We ran SG4 on P substituting for As in YZrAs [P4/nmm] (1 in 8) and found that its mean density of states in a window of roughly ±0.4 eV centred on EF is 0.796 states/eV per atom. We ran DFT-HSE06 on the (010) Ag2CdSiSeTe3 surface [Cm, #8] (film 17.5 angstroms in thickness) and found that its mean nearest-neighbour distance is 2.537 angstrom, its geometric slab thickness excluding atomic radii is 17.56 angstrom and its minimum distance between any two atoms is 2.308 angstrom. When the (10-10) Pb2CdSTe2 surface [P-3m1, #164] (film 11.3 angstroms in thickness) is calculated with DFT-r2SCAN, the electron affinity (EA) is 4.17 eV. When the (001) Hf2CoAu surface [P21/m, #11] (film 12.2 angstroms in thickness) is calculated with DFT-HSE06, the mean density of states in a window of roughly ±0.2 eV centred on EF is 0.455 states/eV per atom. When Lu replacing vanadium in B2 VRu [Pm-3m, #221] (x_Lu = 6.25%) is calculated with MS0, the mean density of states in a window of roughly ±0.4 eV centred on EF is 1.250 states/eV per atom. When a free-standing 2D crystal of LiH2N [C2/c, #15] (2-layer stack) is calculated with rVV10, the ionization potential (IP) is 4.48 eV. We ran r²SCAN+rVV10+SOC on SrPtAs [I41md, #109] and found that its mean density of states in a window of roughly ±0.2 eV centred on EF is 0.389 states/eV per atom. We ran DFT-PBEsol on Mg2AgGaSe2S2 [Fmm2, #42] and found that its volume is 23.4 Å3/atom. When a neutral vacant Ge site in Cs2GeSe4 [P-1, #2] (supercell of 28 atoms) is calculated with DD-RSH-CAM, the computed widest gap in the density of states around EF is 2.633 eV and the computed E_LUMO − E_HOMO is 2.633 eV. We ran mBEEF on a (010)-oriented film of TiNiCu2 (~8 Å thick, indexed on the ordered crystal's axes, outermost Cu replaced by Pt) (remark: doubtful: the cells may differ in a second way, such as a distortion that only some of them made, so their differences needn't come from the stated change) and found that its work function Φ is 4.85 eV. We ran r²SCAN+D3(BJ)-ATM on ScOBr [Pmmn, #59] and found that its computed energy band gap is 3.75 eV. We ran DFT-PBEsol on ZrPtIn2 [P4/mmm, #123] and found that its computed energy band gap is 0.00 eV. When BaNiIrAs2 [F222, #22] is calculated with DFT-r2SCAN, the volumetric mass density is 8.504 g/cm^3, the mean nearest-neighbour distance is 2.598 angstrom and the mean Ni–neighbor distance (4 nearest neighbors) is 2.411 angstrom. When a neutral vacant Ga site (site 3 of 5) in Ga5Al3P5As3 [P1, #1] (32-atom supercell, referenced to the pure elements) is calculated with r²SCAN+D4, the energy of formation is 2.83 eV. When Se replacing N in HfN [P63/mmc, #194] (substitution level 1/24) is calculated with AM05 (remark: doubtful: it includes the strain energy of another functional's geometry), the substitution energy is 5.35 eV. We ran DFT-PBEsol on a free-standing 2D crystal of TaMnTe2 and found that its a is 6.139 angstrom, its cell length b is 7.839 angstrom and its height difference Δz between the highest and lowest atoms is 4.585 angstrom. We ran DD-r²SCANH on BaAlBO3F2 [P63/m, #176] and found that its computed widest gap in the density of states around EF is 10.71 eV and its computed E_LUMO − E_HOMO is 10.71 eV. Experimentally, BaAlBO3F2 (P-62c) has an optical gap of 7.52 eV (UV absorption edge). When the (11-20) surface of TiZnGa [P-6m2] (4.2 Å film) is calculated with PET-OMat-S (machine-learned potential), the γ_surf is 1.19 J/m2. When Al substituting for Nb (6-fold site) in Nb3B2 [P4/mbm] (1 in 18) is calculated with r²SCAN+D3(BJ)-ATM, the mean density of states in a window of roughly ±0.4 eV centred on EF is 0.322 states/eV per atom. When Cd substituting for Zn (site 2 of 3) in BaZn5 [Cmcm] (1 in 20) is calculated with HISS, the mean density of states in a window of roughly ±0.4 eV centred on EF is 0.336 states/eV per atom. When the (10-10) surface of NiZn2Al6 [P-62m] (11.9 Å film) is calculated with MACE-MPA-0 (machine-learned potential), the γ_surf is 0.79 J/m2. When La2PdAgGe2 [P-6m2] is calculated with DFT-r2SCAN, the computed energy band gap is 0.00 eV. When Sr3Pd2Ge4 [C2/m, #12] is calculated with MACE-MPA-0 (machine-learned potential), the lowest Γ-point phonon frequency excluding acoustic modes (imaginary reported as negative) is 51.37 cm⁻¹. When Te replacing Br in KIBr2 [R-3m, #166] (substitution level 1/14) is calculated with DFT (LDA), the total magnetization of the cell is 1 Bohr magnetons and the maximum site-projected spin moment is 0.599 Bohr magnetons. We ran DFT-r2SCAN on the (10-11) Ca4Pt3 surface [R-3m, #166] (film 4.1 angstroms in thickness) and found that its mean nearest-neighbour distance is 2.754 angstrom, its geometric slab thickness excluding atomic radii is 3.399 angstrom and its minimum distance between any two atoms is 2.715 angstrom. When A15 Mo3Ge [Pm-3n, #223] is calculated with OFR2, the mean density of states in a window of roughly ±0.4 eV centred on EF is 0.506 states/eV per atom. We ran DFT-HSE06 on the (100) surface of MnAl [Pmma] (21.3 Å film) and found that its total magnetic moment per atom is 1.69 μB per atom. We ran DFT-HSE06 on Ca2AgBiS4 [P2/m, #10] and found that its volume is 22.9 Å3/atom. We ran DFT-r2SCAN on B substituting for N in Zr2InN [P63/mmc] (1 in 8) and found that its mean density of states in a window of roughly ±0.4 eV centred on EF is 0.375 states/eV per atom. When In2AlGaS4 [C2] is calculated with DFT-HSE06, the excess enthalpy over a mechanical mixture of P-1 InAlS2 and P-1 InGaS2 is 1.214 meV per atom. When Mg substituting for Cu in Cu2ZnGeTe4 [I-42m] (1 in 8) is calculated with DFT-r2SCAN, the a is 6.088 angstrom, the unit-cell edge length c is 12.05 angstrom, the avg. dopant–NN distance (4 neighbors) is 2.758 angstrom and the lattice volume change on a per-atom basis is 2.604 %. When Bi replacing As (6-fold site) in Zn4As2Se [Cmcm, #63] (substitution level 1/8) is calculated with DFT (LDA) (remark: doubtful: it includes the strain energy of another functional's geometry), the substitution energy is 0.99 eV.